Crystal; Space group; System; Functional; Remark; Calculated band gap [eV]; measured
Be2KBO3F2; #155; uniaxial strain ε = -1.6% along [11-20]; DFT (PBE); -; 6.23; unstrained Be2KBO3F2 (R32): optical gap 8.45 eV (UV absorption edge)
ordered Sn0.125Ge0.125Si0.75; #111; under 2 GPa; DFT (PBE); doubtful: the gap is so narrow that the bands may be crossed or inverted; 0.10; -